Computed values

According to PBEsol, tetragonal MgNiP [P4/nmm] has a B_0 of 114 GPa. At the vdW-DF level, cubic HgK2Se [Fm-3m] shows a B_0 of 26 GPa. At the PBEsol level, ScMnFe4 [F-43m] shows a B_0 of 174 GPa. According to PBEsol, Cd3Au3Ag2 [C2/m] has a B_0 of 118 GPa. According to PBEsol, monoclinic Cs2KSc3Te6 [C2/m] has a B_0 of 32 GPa. According to PBEsol, tetragonal Au2CdCuSc2 [I4/mmm] has a B_0 of 116 GPa. At the PET-OMat-S (machine-learned potential) level, rhombohedral AlCV2 [R3m] shows a B_0 of 168 GPa. Experimentally, AlCV2 (P63/mmc) has a bulk modulus of 201 GPa (powder, synchrotron X-ray diffraction in diamond-anvil cell). At the PBEsol level, trigonal HfRu2Sc2 [P-3m1] shows a B_0 of 125 GPa. At the SevenNet-0 (machine-learned potential) level, hexagonal NbRh2 [P6_3/mmc] shows a B_0 of 227 GPa. At the PBEsol level, FeAs2 [Pnnm] (at 2 GPa) shows a B_0 of 169 GPa. According to PET-OMat-S (machine-learned potential), tetragonal Co3MoRu3Ti [P4mm] has a B_0 of 227 GPa. According to MACE-MPA-0 (machine-learned potential), tetragonal Al2CS [I-42d] has a B_0 of 116 GPa. At the PBEsol level, monoclinic Cu2NiSn4 [C2/m] shows a B_0 of 94 GPa. According to PBEsol, BaHfS3 [C2/m] has a B_0 of 45 GPa. At the PBEsol level, orthorhombic CdMgS4Zn2 [Amm2] shows a B_0 of 62 GPa. According to PBEsol, rhombohedral InNi6Sn5 [R32] has a B_0 of 126 GPa. According to PET-OMAD-S (machine-learned potential), hexagonal Ag2Sc3Zn3 [P-62m] has a B_0 of 82 GPa. At the PBEsol level, AuGaSnS4 [I-4] shows a B_0 of 36 GPa. At the MACE-MPA-0 (machine-learned potential) level, CaLaSi2 [Pmc21] shows a B_0 of 63 GPa. According to rVV10, rhombohedral Cl2Pb2Te [R-3m] has a B_0 of 26 GPa. According to AM05, cubic AgCaSbSr [F-43m] has a B_0 of 39 GPa. According to PBE0, monoclinic Cd2O8Zr3 [C2/m] has a B_0 of 124 GPa. According to WC, tetragonal N3TaW2 [P4/mmm] has a B_0 of 351 GPa. According to PBEsol, trigonal AlBPSb [P3m1] has a B_0 of 91 GPa. According to rVV10, YHSe2 [P21/m] has a B_0 of 27 GPa. At the PET-OMat-S (machine-learned potential) level, B7N4As3 [I-4m2] shows a B_0 of 218 GPa. At the PBEsol level, orthorhombic Cu2GeTe3 [Imm2] shows a B_0 of 58 GPa. At the PBEsol level, hexagonal CoN2Si [P6_3/mmc] shows a B_0 of 239 GPa. According to PBEsol, TaTiSi2 [Amm2] has a B_0 of 185 GPa. According to PBEsol, monoclinic Bi4SSc6Se [C2/m] has a B_0 of 73 GPa. At the PET-OMAD-S (machine-learned potential) level, trigonal Cd2SeTe2Zn [P3m1] shows a B_0 of 45 GPa. At the PBEsol level, monoclinic CaH4Mg3N4 [P2] shows a B_0 of 70 GPa.